crystal  space group  case  theory  remark  result  experiment
RbNa3F4  Pm-3m  -  SCAN  doubtful: it includes the strain energy of another functional's geometry  formation energy referenced to the Fm-3m phases of NaF and RbF 169.4 meV/atom  -
Al3AuHf2  R-3m  neutral Al monovacancy (VAl), 24 atoms per supercell  LDA  -  mean outward relaxation of the nearest neighbours around the defect -0.112 Å; largest displacement magnitude among host-lattice atoms 0.140 Å  -
SnSiGe2  Pmn21  neutral Ge-on-Si antisite, 32-atom cell, from the pure elements  r2SCAN  -  E_form -0.06 eV  -
MoSe3TeW  P3m1  Ta dopant on a W site (TaW), 1 of 4 replaced  r2SCAN+D3(BJ)  doubtful: the moment doesn't fit the electron count, so bands are partly filled on this k-mesh  calculated maximum bandgap in the neighbourhood of the Fermi energy 0.270 eV; calculated HOMO-LUMO gap 0.000 eV  -
LiTiO2  I41/amd  (001) surface, 6.3 Å film  r2SCAN+rVV10  -  mean density of states in a window of roughly ±0.2 eV centred on EF 0.253 states/eV per atom  -
Ge4SSe3  -  sheet  PBEsol  -  electron affinity 3.39 eV  -
AlAs4Ga4P  P1  neutral As monovacancy (VAs) (site 3 of 4), 30 atoms per supercell  PBE  doubtful  cell spin magnetic moment 0.108 Bohr magnetons; maximum spin magnetic moment on a single atom 0.017 Bohr magnetons  -
MnMoO4  P2/c  Nb dopant on a Mo site (NbMo), 1 of 4 replaced  PBE+U  not the ground state  calculated HOMO-LUMO gap 0.000 eV  -
ordered WSe1.75Te0.25  Cm  neutral Se-on-W antisite defect (SeW) (site 4 of 4), 24-atom supercell, referenced to the pure elements  PET-OMAD-S (machine-learned potential)  doubtful: it includes the strain energy of another functional's geometry  E_form 3.90 eV  -
AlInTe3(0001) surface  R-3  thickness t = 13.0 Å  PBEsol  doubtful  work function φ 5.39 eV  -
stishovite (SiO2)  P42/mnm  Ag substituting for Si, 1 in 8  PBE  -  calculated maximum bandgap in the neighbourhood of the Fermi energy 3.587 eV; calculated HOMO-LUMO gap 0.000 eV  undoped SiO2 (P42/mnm): optical gap = 8.75 eV (single crystal, 290 K, optical absorption threshold)
Al3As6GaIn2(100) surface  C2/m  thickness t = 20.4 Å  vdW-DF  -  calculated energy gap 0.00 eV  -
Fe2NiPt  Pmmm  -  PBE  -  net spin moment 1.64 μ_B/atom  -
ordered Mg0.25Zn0.75O  Pm-3m  neutral Mg monovacancy (VMg), 32 atoms per supercell  PBE  doubtful: the moment doesn't fit the electron count, so bands are partly filled on this k-mesh  calculated maximum bandgap in the neighbourhood of the Fermi energy 1.404 eV; calculated HOMO-LUMO gap 0.000 eV  Mg0.25Zn0.75O (alloy, P63mc): band gap = 3.83 eV (film, optical absorption)
InSb  -  (100)-oriented film, roughly 14 Å in thickness, outermost Sb sites occupied by Bi  PBEsol  -  nearest-neighbor distance averaged over all atoms 3.010 Å; height difference Δz between the highest and lowest atoms 12.40 Å; dNN between a substituted site and the rest of the film 3.027 Å  -
LaSi2TaO8  I-4m2  (100) surface, 3.5 Å film  PBE  -  IP 6.64 eV  -
calcite-type GaBO3  R-3c  Zn substituting for B, 1 in 8  PBE  -  unit cell dimension a 4.692 Å; cell length c 14.45 Å; mean dopant-site bond length (CN = 3) 1.796 Å; ΔV_atom/V_atom 3.038 %  -
GeSe2  I-42d  -  LDA  -  calculated energy gap 1.49 eV  GeSe2 (amorphous): optical gap = 2.25 eV
Sr2HfTiO6  P4mm  -  PBEsol  -  E_f -3.37 eV/atom  -
InNa  Pm-3m  -  LAK  -  mean density of states in a window of roughly ±0.4 eV centred on EF 0.454 states/eV per atom  -
SrSnP  P4/nmm  -  PBEsol  -  unit cell dimension a 4.324 Å; cell length c 8.891 Å; ρ 4.741 g cm⁻³; nearest-neighbor distance averaged over all atoms 2.645 Å; min. internuclear distance 2.459 Å  a = 4.345, c = 8.942 Å (NbCrN type)
B20 CoGe  P213  Cu substituting for Co, 25% Cu  PBE  -  calculated HOMO-LUMO gap 0.000 eV  -
AsPd5Tl  P4/mmm  neutral Tl monovacancy (VTl), 28-atom supercell, referenced to the pure elements  PBEsol  -  E_form 2.70 eV  -
ordered Hf0.5Zr0.5Al3  I4mm  -  PBE  doubtful: it includes the strain energy of another functional's geometry  E_f -0.45 eV/atom  -
HfAl  P-6m2  (11-20) surface, 9.2 Å film  PBE  -  mean density of states in a window of roughly ±0.2 eV centred on EF 0.744 states/eV per atom  -
KNb2O6Sc  P4/mmm  -  PBE  -  mean density of states in a window of roughly ±0.4 eV centred on EF 0.496 states/eV per atom  -
shandite-type Co3Pb2S2  -  -  LDA  -  mean density of states in a window of roughly ±0.4 eV centred on EF 0.888 states/eV per atom; maximum spin magnetic moment on a single atom 0.000 Bohr magnetons; near-EF spin polarization 5.15 %  -
Ge2O6Ti  C2  -  PBEsol  -  isotropic shear modulus μ (Hill approximation) 15.55 GPa; Young's modulus E in the Hill approximation 39.43 GPa; highest Γ-point phonon frequency of the simulation cell 906.9 cm^-1; formation energy referenced to the P3121 phases of GeO2 and TiO2 -7.657 meV/atom; Poisson's ratio from the Hill-averaged bulk and shear moduli 0.268; polycrystalline longitudinal elastic wave velocity vl 3.631 km s⁻¹  -
karrooite (MgTi2O5)  Cmcm  (001) surface, 15.2 Å film  PBE  -  IP 6.12 eV  -
HfZr3N4  Imm2  -  PET-OMat-S (machine-learned potential)  -  E_f -1.77 eV/atom  -
NaCl-type CrTe(001) surface  -  thickness t = 11.4 Å  PBE  -  mean density of states in a window of roughly ±0.2 eV centred on EF 0.532 states/eV per atom; near-EF spin polarization 98.76 %; maximum spin magnetic moment on a single atom 3.804 Bohr magnetons  -
HfZr2N3  P-3m1  neutral N interstitial, 24-atom cell, from the pure elements  LDA  doubtful: it includes the strain energy of another functional's geometry  E_form 2.38 eV  -